First-principles data

compound; space group; case; experiment; theory; remark; computed band gap [eV]
CrTiSi3C5; P3m1, trigonal; +1% biaxial strain in (0001), no Poisson relaxation; -; r2SCANh; -; 0.81
yttrium sulfofluoride; Pnma, orthorhombic; -; -; TASK; -; 4.41
Ba2MgTeO6; Fm-3m, cubic; -; -; HSE06@PBE; -; 3.83
Sr2CdI6; P-31m, trigonal; pressurized to 1.5 GPa; -; MGGAC; -; 3.34
Ta2NiIrPt2Zn2; C222; +1.6% biaxial strain in the (001) plane; -; HSE06 hybrid DFT; -; 0.00
TlNaS; P4/nmm; -; -; HSE06 hybrid DFT; -; 1.93
BaCaS2; R-3m; on the lattice of SrCaS2; -; DFT (PBEsol); -; 1.58
Cd5PbSSe5; R3, rhombohedral; -; -; WC; -; 0.50
ScZrLiZn; P4mm, tetragonal; -; -; HSE06 hybrid DFT; -; 0.00
CaBiS2Br; C2/m; +3% biaxial strain in the (010) plane, other dimensions held; -; DFT-LDA; -; 1.76
GaAl3N4; P-4m2; -; GaAl3N4 (alloy, P63mc): band gap 5.2 eV (film, doped, 295 K, photoluminescence); evGW0@PBEsol; -; 4.75
ZrAg5Sb; P4/mmm, tetragonal; -; -; r2SCAN meta-GGA; -; 0.00
ZrPd5; Cmmm, orthorhombic; -; -; HSE06 hybrid DFT; -; 0.00
frankdicksonite (barium difluoride); -; +1.6% biaxial strain in (110), no Poisson relaxation; unstrained BaF2 (Fm-3m): band gap 10.5 eV; HSE06 hybrid DFT; -; 8.63
Ga5N3P2; R-3m, rhombohedral; -; -; HSE06 hybrid DFT; -; 0.00
LuAgSSe; R-3m, rhombohedral; -; -; rev-vdW-DF2; -; 1.30
Zn3HgSSe2Te; Pmm2, orthorhombic; -; -; PBE0; -; 2.06
niobium gallium carbide; R-3m, rhombohedral; -; -; HISS; -; 0.00
Mo2InGaO8; Imm2, orthorhombic; -; -; HSE06 hybrid DFT; doubtful; 0.77
Rh4Ni; I4/m, tetragonal; pressurized to 5 GPa; -; HSE03; -; 0.00
MgZr4Ag; P4/mmm, tetragonal; same cell size and shape as MgZr4Cu; -; r2SCAN meta-GGA; -; 0.00
Ti3Rh; Pm-3n, cubic; -; -; MS-PBEl; -; 0.00
TiCu2Ge; P4/mmm, tetragonal; -; -; HSEsol; -; 0.00
YInGa2N4; I-4, tetragonal; -; -; DD-r2SCANH; -; 2.71